## In3GaAlAs5 [R3m], on the lattice of In3GaAlP5
PBE0 results
computed energy gap: 1.81 eV

## tetragonal MnCaSe₃ [I4/m, #87]
DFT (PBE) results
remark: not the ground state; doubtful: the cell's symmetry or starting geometry may have kept it from a lower structure
N(E) within ~0.2 eV of E_F: 0.324 states/eV per atom
maximum atom-resolved spin moment: 2.965 μB

## Ge2ZrTiO6 [Pmm2], at 3 GPa
MACE-MPA-0 (machine-learned potential) results
average volume per atom: 13.4 Å3/atom

## trigonal ordered Ga₀.₅Al₀.₅P [P3m1, #156]
MS2 results
average volume per atom: 20.3 Å3/atom

## 1T-FeI₂, -1% strain applied along the [11-20] axis
r2SCAN+rVV10 results
a: 3.998 Å
lattice parameter c: 6.744 Å
crystal density: 5.541 g/cm³
⟨d_NN⟩: 2.807 Å
min. I–1NN distance: 2.807 Å
longest I bond length in the first coordination shell: 2.821 Å
experimental value: unstrained FeI2 (CdI2 type, P-3m1): a = 4.03, c = 6.75 Å (298 K); unstrained FeI2 (P-3m1): density 5.315 g/cm³

## cubic RuNi₂Ge [Fm-3m, #225]
DFT (PBE) results
N(E) within ~0.2 eV of E_F: 1.314 states/eV per atom
Fermi-surface average of v_F: 1.740 10⁵ m/s

## MnFe2Ni3 [C2/m]
MEAM (force field) results
bulk modulus B_0: 174 GPa

## trigonal ordered In₀.₅Ga₀.₅Sb [P3m1, #156]
DFT (PBEsol) results
average volume per atom: 31.6 Å3/atom

## beta-Cr₂N [P-31m, #162], +1.5% (0001) biaxial strain, out-of-plane dimension fixed
DFT (PBEsol) results
computed energy gap: 0.00 eV
experimental value: unstrained Cr2N (P-31m): band gap 0 eV (metallic, no gap)

## tetragonal BiHfBaNaO₆ [P4₂/mmc, #131]
DFT (PBE) results
average volume per atom: 14.7 Å3/atom

## cubic VInSr₂O₆ [Fm-3m, #225]
GLLB-SC results
average electron effective mass: 3.32 mₑ

## tetragonal CdPd₅As [P4/mmm, #123], -1.5% strain applied along the [001] axis
DFT (PBE) results
average volume per atom: 16.5 Å3/atom

## B1 CsBr
DFT-LDA results
average volume per atom: 43.5 Å3/atom

## Sm-123 (Cu₃SmBa₂O₇), +2.4% (001) biaxial strain, out-of-plane dimension fixed
DFT (PBEsol) results
N(E) within ~0.4 eV of E_F: 0.725 states/eV per atom
spin polarisation in the vicinity of the Fermi level: 52.44 %
average in-plane stress (tensile positive): 7.633 GPa

## Ga3Al3As2Sb4 [Cm], -0.8% biaxial strain in the (100) plane
DFT (PBEsol) results
average electron effective mass: 0.12 mₑ

## rhombohedral ordered Hg₀.₅Mg₀.₅Se₀.₅Te₀.₅ [R3m, #160]
TPSS results
average electron effective mass: 0.05 mₑ

## trigonal AlGa₂P₃ [P3m1, #156]
DFT (PBEsol) results
formation energy: -0.46 eV atom⁻¹

## GaSe, 2D form, +0.8% uniaxial strain along the shortest lattice vector
DFT (PBEsol) results
energy difference ΔE with respect to the unstrained lattice: 0.341 meV per atom
2D uniaxial stress σ (positive in tension): 0.554 N/m

## Mg3ZnO4 [R-3m], -1% uniaxial strain along [11-20]
rigid-ion Morse (force field) results
wavenumber of the lowest-lying optical phonon at the Brillouin zone centre (negative if imaginary): 130.4 cm^-1

## gamma-CuBr [F-43m, #216]
DFT (PBEsol) results
average volume per atom: 22.1 Å3/atom
experimental value: volume 23.03 Å³/atom (diffraction)

## monoclinic ordered AlAs₀.₂₅Sb₀.₇₅ [Cm, #8], +1.5% (010) biaxial strain, out-of-plane dimension fixed
PBE0 results
computed lowest direct bandgap: 1.966 eV

## Ta4WTi2C7 [Cm], -2.4% biaxial strain in the (001) plane
PBEsol+SOC results
remark: doubtful: the average over energy may be far from the value at the Fermi level itself, and can even change the other way
N(E) within ~0.4 eV of E_F: 0.321 states/eV per atom

## trigonal W₂TaTi [P-3m1, #164], +2% strain applied along the [11-20] axis
LAK results
N(E) within ~0.4 eV of E_F: 0.969 states/eV per atom
energy difference ΔE with respect to the unstrained lattice: 3.634 meV per atom
stress along the uniaxial loading direction (positive for tension): 3.743 GPa

## CsCdF2I [Pmmm]
DFT (PBE) results
directional harmonic mean hole mass ⟨1/m_h*⟩⁻¹: 0.728 mₑ
polycrystalline shear modulus in the Voigt-Reuss-Hill approximation: 11.00 GPa
aggregate Young's modulus Y (VRH): 29.45 GPa
polycrystalline Poisson's ratio ν (Hill average): 0.339
isotropic aggregate V_P: 3.033 km s⁻¹

## orthorhombic BN [Fmm2, #42]
GW (G0W0@PBE) results
computed energy gap: 4.92 eV
experimental value: BN (hexagonal, P63/mmc): band gap 6.5 eV (approximate)

## TaNbMo2Co8 [P3m1], +2% uniaxial strain along [1-100]
DFT (PBE) results
remark: doubtful
total magnetic moment per atom: 0.33 Bohr magnetons per atom

## cubic Al₂NbTi [Fm-3m, #225], in the unit cell of TiNbRu₂
DFT (PBEsol) results
N(E) within ~0.2 eV of E_F: 0.881 states/eV per atom
Fermi-surface average of v_F: 3.645 10⁵ m/s
intraband plasma frequency ω_p (isotropic average): 4.941 eV
product of resistivity and electron mean free path, averaged over directions: 8.853 10⁻¹⁶ Ω m²

## hexagonal FeNi [P-6m2, #187]
SCAN results
N(E) within ~0.2 eV of E_F: 0.704 states/eV per atom
Fermi-surface average of v_F: 3.964 10⁵ m/s
spin polarisation in the vicinity of the Fermi level: -62.50 %
maximum atom-resolved spin moment: 2.753 μB
experimental value: Fe0.5Ni0.5 (alloy, Fm-3m): ordered moment 2.6 μB (for Fe, neutron diffraction and magnetometry)

## cubic Ni₂CoFe [F-43m, #216]
DFT (PBEsol) results
formation energy: 0.05 eV atom⁻¹

## Ge2BiGa3S8 [C222], on the lattice of Ge2BiSb3S8
DFT (PBE) results
computed lowest direct bandgap: 0.474 eV

## CdMg3S4 [Amm2]
DFT (PBEsol) results
formation energy: -1.19 eV atom⁻¹

## orthorhombic Mo₄Ta₃Ti [Cmm2, #35], (010) in-plane biaxial strain of -0.5%
EAM (force field) results
energy difference ΔE with respect to the unstrained lattice: 0.918 meV per atom
average in-plane stress (tensile positive): -1.788 GPa